At the HSE06@PBE level, MgPb4S3Se2 (Cm) (+4.5% shear strain between [001] and [010]) shows a theoretical minimum direct band gap of 1.489 eV.

According to HSEsol, LaYGa2O6 (R32) (+2% uniaxial strain along [0001]) has a theoretical minimum direct band gap of 5.645 eV.

At the WC level, the scandium aluminum oxide ScAlO$_{3}$ (I4/mcm) (at 4 GPa) shows a theoretical minimum direct band gap of 2.681 eV.

At the HSE06 level, the lutetium aluminum gallium oxide LuAl$_{2}$GaO$_{6}$ (R3) shows a theoretical minimum direct band gap of 6.215 eV.

At the PBEsol0 level, SnGeSe$_{2}$ (Pm) (shear strain of +2.4% between the [001] and [010] directions) (remark: doubtful: the step to a band edge, which was taken from another method's bands, may not hold here) shows a theoretical minimum direct band gap of 1.074 eV.

According to PBE0, zinc blende BP (F$\bar{4}$3m) (ε$_{biax}$ = -1.5% in the (111) plane) has a theoretical minimum direct band gap of 4.797 eV. Experimentally, BP (F-43m) has a smallest direct gap of 4.25 eV (film, photo- and electroreflectance).

At the r2SCAN level, SnSi$_{7}$Ge$_{8}$ (Cm) ((100) plane strained biaxially by +2.4%, remaining dimensions unchanged) shows a theoretical minimum direct band gap of 0.369 eV.

According to r²SCANh, wurtzite CuCl (P6$_{3}$mc) (uniaxial strain ε = -1.6% along [1$\bar{1}$00]) has a theoretical minimum direct band gap of 1.874 eV. Experiment gives unstrained CuCl (F-43m) a band gap of 3.4 eV (direct).

According to GW (G0W0@PBE), tetragonal WO$_{3}$ (P4/nmm) (ε$_{biax}$ = -1.5% in the (110) plane) has a theoretical minimum direct band gap of 1.126 eV. Experiment gives unstrained WO3 (P21/c) a smallest direct gap of 3.5 eV (direct optical gap, photoelectrochemical).

According to HSE06, the indium aluminum phosphide InAl$_{2}$P$_{3}$ (P3m1) (ε$_{biax}$ = -2.4% in the (0001) plane) has a theoretical minimum direct band gap of 2.725 eV.

At the r2SCAN level, high-temperature clinoenstatite (MgSiO$_{3}$) (ε$_{biax}$ = +3% in the (001) plane) shows a theoretical minimum direct band gap of 5.538 eV. Experimentally, unstrained MgSiO3 (enstatite, Pbca) has a band gap of 8.8 eV (300 K, normal-incidence specular reflectance).

According to r2SCAN, an atomically thin sheet of ScSnSbS$_{4}$ has a theoretical minimum direct band gap of 1.179 eV.